1. Ga$_2$ZnSc (space group R-3m): DFT-HSE06 calculated electronic band gap 0.00 eV
2. AuPt$_2$Hf (space group I4/mmm): r2SCAN-L formation energy -0.86 eV atom⁻¹
3. NiAs-type magnesium telluride (space group P6$_3$/mmc): r2SCAN+rVV10 calculated E$_g$^dir 2.762 eV; vs experiment: MgTe (F-43m): band gap = 3.6 eV
4. PdRb$_2$F$_2$Cl$_2$ (space group Pmm2): PET-MAD-S 1.6 (machine-learned potential) incompressibility 20 GPa
5. VCa$_3$O$_4$ (space group P2/c): SevenNet-l3i5 (machine-learned potential) volume per atom 13.1 Å³/atom
6. Ni$_5$Pt (space group P-6m2), ε$_{biax}$ = -1.5% in the (0001) plane: DFT-HSE06 (remark: doubtful) mean in-plane stress σ$_∥$ (positive = tensile) -1.187 GPa
7. RbSbTe$_2$ (space group R3m): DFT-PBEsol electron effective mass 0.13 mₑ
8. InPt$_6$Ge (space group I-42m): WC density of states within about 0.2 eV of the Fermi energy 0.511 states/eV per atom
9. calcium indate (space group Cmcm), ε$_{biax}$ = +0.5% in the (100) plane: r2SCANh calculated E$_g$^dir 3.247 eV, strain-induced change in total energy 0.663 meV/atom, mean in-plane stress σ$_∥$ (positive = tensile) 1.686 GPa; vs experiment: unstrained CaIn2O4 (orthorhombic, Pnma): band gap = 3.88 eV (powder, diffuse reflectance)
10. In$_2$Zr$_2$Sc$_4$ON (space group I4/mmm): r2SCAN+rVV10 volume per atom 17.6 Å³/atom
11. Rb2CdFCl3 (space group Immm): DFT-HSE06 (remark: doubtful) hole conductivity effective mass (directional harmonic mean) 1.663 mₑ
12. AlGa$_2$InSb$_4$ (space group I-4): MS-B86bl volume per atom 30.9 Å³/atom
13. Ti2RuCu (space group P4/mmm): DFT-PBEsol (remark: without LO-TO splitting) highest phonon wavenumber at q = 0 (without LO–TO splitting) 299 cm-1
14. Cd$_2$RbBO$_3$Br$_2$ (space group R32), at the lattice parameters of RbZn$_2$BO$_3$Br$_2$: PBEsol+U calculated E$_g$^dir 3.167 eV
15. La$_2$O$_2$BrI (space group P4mm): MS1 (remark: doubtful: it includes the strain energy of another functional's geometry) formation energy -3.08 eV atom⁻¹
16. Al$_3$RuHf$_2$ (space group R-3m): DFT-PBEsol ρλ figure of merit for basal-plane transport 13.93 10⁻¹⁶ Ω m², c-axis resistivity–mean free path product 10.04 10⁻¹⁶ Ω m², ν (Hill average) 0.257, polycrystalline P-wave velocity 5.468 km s⁻¹, shear sound speed (polycrystalline) 3.126 km s⁻¹, elastic Debye temperature θ$_D$ 406.6 K
17. 1T-SnSSe, +2% uniaxial deformation along [11-20]: DFT (LDA) volume per atom 23.1 Å³/atom
18. ZnLiH$_3$ (space group R-3c): DFT-HSE06 hole conductivity effective mass (directional harmonic mean) 2.479 mₑ, G$_H$ 18.67 GPa, E$_{VRH}$ 45.49 GPa, frequency of the highest optical mode at Γ in the computed cell 1660 cm-1, ν (Hill average) 0.218, polycrystalline P-wave velocity 4.451 km s⁻¹
19. GaAgMn (space group P6$_3$/mmc): PET-OMat-S (machine-learned potential) G$_H$ 23.81 GPa, E$_{VRH}$ 65.32 GPa, elastic tensor component C$_{11}$ 135.6 GPa, elastic tensor component C$_{12}$ 103.6 GPa, elastic tensor component C$_{13}$ 41.50 GPa, elastic tensor component C$_{33}$ 131.3 GPa
20. Bi3SbTe6 (space group Cm): MACE-MPA-0+D3(BJ) (machine-learned potential) formation energy -0.22 eV atom⁻¹
21. inverse perovskite InTi$_3$C: DFT-r2SCAN frequency of the highest optical mode at Γ in the computed cell 640.8 cm-1, ν (Hill average) 0.242, polycrystalline P-wave velocity 6.953 km s⁻¹, shear sound speed (polycrystalline) 4.054 km s⁻¹, elastic Debye temperature θ$_D$ 540.4 K
22. silver tetraiodomercurate (space group P-42m): DFT-PBEsol elastic tensor component C$_{13}$ 14.36 GPa, elastic tensor component C$_{33}$ 21.35 GPa, elastic tensor component C$_{44}$ 10.11 GPa, ν (Hill average) 0.328, polycrystalline P-wave velocity 1.992 km s⁻¹, shear sound speed (polycrystalline) 1.007 km s⁻¹
23. SrPdAuSi2 (space group I-4m2), +2.4% uniaxial strain along [110]: DFT-PBEsol lowest q = 0 optical phonon frequency ν$_{opt}$ (minus sign if imaginary) 49.54 cm-1
24. SrRaS$_2$ (space group R-3m): DFT (LDA) calculated electronic band gap 2.15 eV